First-principles data

compound	space group	system	theory	remark	result	expt.
BaTiF₆ (barium hexafluorotitanate)	R3̄m	+2.4% strain applied along the [112̄0] axis	evGW@r2SCAN	-	calculated lowest direct band-gap energy E_dir 10.99 eV	-
Li3Y6Al2In	Immm	-	DFT (r2SCAN)	-	ΔEf -0.32 eV per atom	-
NaGaSi	P63/mmc	-	DFT (PBEsol)	-	Voigt–Reuss–Hill shear modulus 26.77 GPa; modulus of elasticity (Hill average) 65.32 GPa; elastic tensor component C11 148.4 GPa; elastic tensor component C12 40.58 GPa; elastic tensor component C13 6.92 GPa	-
In2AlGaTe4	P1	-	PET-OMat-S (machine-learned potential)	-	bulk elastic modulus 11 GPa	-
InGa₂P₂As	I4̄m2	+3.6% biaxial strain in (001), no Poisson relaxation	hybrid DFT (HSE06)	-	calculated lowest direct band-gap energy E_dir 1.064 eV	-
Rb₂CdF₂Cl₂	I4/mmm	-	B3LYP+SOC	without LO-TO splitting	maximum zone-center phonon frequency (no LO-TO splitting) 276 cm-1	-
SrSn₅	P6/mmm	-	DFT (r2SCAN)	-	ΔEf -0.20 eV per atom	-
CsNdO₂	R3̄m	under an applied pressure of 8 GPa	SevenNet-0+D3(BJ) (machine-learned potential)	-	volume 18.4 Å³ per atom	CsNdO2 (P63/mmc) at ambient pressure: volume 20.03 Å³/atom (diffraction)
In4TeSe2S	Cm	-	r2SCAN+D3(BJ)	-	ΔEf -0.62 eV per atom	-
InAl5As3P3	P3m1	-3% biaxial strain in the (0001) plane	GFN1-xTB (tight binding)	-	volume 21.5 Å³ per atom	-
In₄BP₅	R3m	-	DFT (PBEsol)	-	lowest zone-centre optic mode frequency (negative when imaginary) 38.83 cm-1	-
Rb₄HClBr₂	P2/m	uniaxial strain ∥ [001]: -3%, transverse dimensions constant	DFT (LDA)	-	calculated lowest direct band-gap energy E_dir 3.436 eV	-